DFT results

Crystal, Symmetry, Functional, Result, observed
BaAu4Sn, Cmcm, r2SCAN, absorption of a small sphere in water (400 to 700 nm) 22 μm²/μm³; absorption of a small sphere in water (700 to 1350 nm) 5.0 μm²/μm³, -
CdI2-type TiCl2, P-3m1, r²SCAN+U+rVV10, mean Bader basin volume (Ti) 11.7 Å³; mean Bader basin volume (Cl) 28.6 Å³, -
AlBiGa2S6, #15, r²SCAN shifted to the HSE06 gap, theoretical onset above band gap 0.44 eV; onset of direct absorption at 10 per μm 3.09 eV; direct absorption at 589 nm 0.00 per μm; efficiency of an ideal solar cell 0.5 μm thick by direct absorption 7.6 %, -
scheelite-type BiNaO8W2, #82, r2SCAN, theoretical least direct gap 3.90 eV; theoretical band gap with spin-orbit coupling 2.92 eV, "BiNaO8W2 (alloy, I41/a): band gap = 3.6 eV (10 K, optical transmission), band gap = 3.47 eV (optical absorption)"
CuInSnSe4, I-4, r²SCAN+rVV10, electron mass (in the ab plane) 0.11 m_e; electron mass (along c) 0.18 m_e, -
GdCu5, F-43m, r2SCAN, plasma frequency 2.89 eV; rms Fermi velocity 2.99 ×10⁵ m/s; resistivity times mean free path 20.9 ×10⁻¹⁶ Ω m², -
LaBr3, Cmcm, r²SCAN+rVV10 shifted to the HSE06 gap, refractive index at long wavelengths 2.06; electronic permittivity 4.23; refractive index at 589 nm 2.12; birefringence at long wavelengths 0.095; birefringence at 589 nm 0.105; Abbe number 23, LaBr3 (P63/m): refractive index = 2.05 (Ce-doped)
Cu4Pd15Pt, #123, r2SCAN, states at the Fermi level per eV per atom of its element (Pd 4d) 1.22; states at the Fermi level per eV per atom of its element (Pt 5d) 1.63; states at the Fermi level per eV per atom of its element (Cu 3d) 0.20, -
Ca4H14Mg3, #189, r2SCAN, distance to the next valence band 1.17 eV, -
FeIr3Zn2, #65, r2SCAN, resistivity times mean free path along worst axis 25.4 ×10⁻¹⁶ Ω m², -
Ba2FeReO6, I4/mmm, r²SCAN+U, interband ε2 (0.5 eV) 0.75; interband ε2 (0.75 eV) 0.33; interband ε2 (1 eV) 1.3; interband ε2 (1.25 eV) 7.2; interband ε2 (1.5 eV) 1.7; interband ε2 (2 eV) 0.20, -
Fr4P2Zn, #166, r²SCAN + spin-orbit coupling, r2SCAN gap with the coupling 0.74 eV, -
N3Ta2V4Zn3, #15, r2SCAN, plasma frequency 2.54 eV; rms Fermi velocity 2.55 ×10⁵ m/s; resistivity times mean free path 20.7 ×10⁻¹⁶ Ω m²; lowest plasma frequency 1.77 eV; highest plasma frequency 2.85 eV; resistivity times mean free path along best axis 16.0 ×10⁻¹⁶ Ω m², -
Rb3KNp2Te6, C2/m, r²SCAN+rVV10, energy of formation -1.2 eV per atom, -
SrFe12B6, R-3m, r2SCAN, mean Bader basin volume (Sr) 16.2 Å³; mean Bader basin volume (Fe) 10.9 Å³; mean Bader basin volume (B) 9.6 Å³, -
CsCl-type FeTi, -, r2SCAN, absorption of a small sphere in water (400 to 700 nm) 6.3 μm²/μm³; absorption of a small sphere in water (700 to 1350 nm) 2.4 μm²/μm³, -